Within PBEsol, TiRu [P4/nmm] (using the TiCu cell parameters) is found to have a DOS near EF (about ±0.2 eV) of 0.801 states/eV per atom and an average Fermi velocity of 3.356 10⁵ m/s. Within MACE-MPA-0 (machine-learned potential), ordered Zn0.25Cd0.75O [P-43m] is found to have an E_f of -1.23 eV/atom. Within MACE-MPA-0 (machine-learned potential), CuZnO2 [P3m1] is found to have an incompressibility of 126 GPa. Within MACE-MPA-0 (machine-learned potential), MgHgZn2O4 [Ima2] is found to have a lowest zone-centre optic mode frequency (negative when imaginary) of 27.22 cm^-1. Within r2SCAN+rVV10, ordered Sn0.375Si0.125Ge0.5 [P3m1] (uniaxial strain ε = +3% along [0001]) is found to have a DOS near EF (about ±0.2 eV) of 0.180 states/eV per atom. FeCdIn8 [C222] was studied in PBEsol, where its computed VBM–CBM gap equals 0.00 eV. Within optB88-vdW, fcc cobalt is found to have a DOS at EF of 1.239 states/eV per atom, an average Fermi velocity of 3.599 10⁵ m/s, a spin polarization around the Fermi energy of -77.25 %, a polycrystalline shear modulus in the Voigt-Reuss-Hill approximation of 99.65 GPa, an E_VRH of 259.3 GPa and an elastic stiffness coefficient c11 of 295.5 GPa. Experimentally, Co (Fm-3m) has a Young's modulus of 199.7 GPa (β (fcc), 298 K) and a C11 of 225 GPa (298 K). Experimentally, Co (P63/mmc) has a shear modulus of 75 GPa. Within optB86b-vdW, rock-salt scandium nitride (remark: doubtful: it includes the strain energy of another functional's geometry) is found to have an E_f of -2.16 eV/atom. Measurements on it find a formation enthalpy of -313.8 kJ/mol (cubic, 298 K). Within PBE, Li2TiMoO6 [R3] is found to have a computed lowest direct bandgap of 2.781 eV. In8TeSSe6 [Cm] (+1.6% biaxial strain in the (100) plane, other dimensions held) was studied in PBE+D3(BJ) (remark: doubtful: the gap is so narrow that the bands may be crossed or inverted), where its computed VBM–CBM gap equals 0.12 eV. Within PET-MAD-S 1.6 (machine-learned potential), PbCuPF [P4/mmm] is found to have a polycrystalline shear modulus in the Voigt-Reuss-Hill approximation of 28.84 GPa, an E_VRH of 75.18 GPa, an elastic stiffness coefficient c11 of 72.45 GPa, an elastic stiffness coefficient c12 of 38.85 GPa, an elastic stiffness coefficient c13 of 33.16 GPa and an elastic stiffness coefficient c33 of 307.6 GPa. ordered Hf0.5Zr0.5Si [P21/m] (biaxially strained by -0.5% in the (001) plane) was studied in WC, where its V/N equals 17.0 Å^3/atom. Within MACE-MPA-0 (machine-learned potential), ordered Mg0.5Zn0.5Pt3O4 [Pm-3] is found to have a V/N of 12.1 Å^3/atom. An isolated sheet of Si3H (ε_biax = +2% in plane) was studied in LDA, where its computed VBM–CBM gap equals 0.74 eV. Within PBE, Ti4CN3 [Cmmm] is found to have a V/N of 9.8 Å^3/atom. Within PBE, Na2MnZnAs2 [P-4m2] is found to have a volumetric mass density of 4.256 g/cm³, a nearest-neighbor distance averaged over all atoms of 2.748 Å, a lattice parameter a of 4.162 Å, a lattice constant c of 7.121 Å and an average distance from the As site to its 4 nearest neighbors of 2.583 Å. Within PET-MAD-S 1.6+D3(BJ) (machine-learned potential), ordered In0.4Ga0.6P [C2] is found to have an incompressibility of 75 GPa. Within PBE, ordered Mg0.5Zn0.5Se [P3m1] is found to have a lattice parameter a of 4.148 Å, a lattice constant c of 6.789 Å, a volumetric mass density of 4.065 g/cm³ and a nearest-neighbor distance averaged over all atoms of 2.513 Å. Within revTPSS, GaNiO3 [R-3] (remark: not the ground state; doubtful: the run may have ended in a false, metastable or unconverged electronic or spin state) is found to have a magnetization M of 0.00 Bohr magnetons per atom. Ga2In3BN6 [Cm] was studied in PET-OMat-S (machine-learned potential) (remark: without LO-TO splitting), where its ω_max(Γ) equals 957 cm^-1. Within PBE, Ta2Co21B6 [Fm-3m] is found to have a magnetization M of 0.64 Bohr magnetons per atom. Within PBE, InGaNAs [R3m] is found to have an E_f of -0.06 eV/atom. Hg2V2OF6 [I41/amd] was studied in PBE+U, where its largest atomic spin magnetic moment equals 2.300 Bohr magnetons. Within PET-OMat-S (machine-learned potential), CrCdSTe [P3m1] (uniaxial strain ε = +1% along [1-100]) is found to have a V/N of 22.3 Å^3/atom.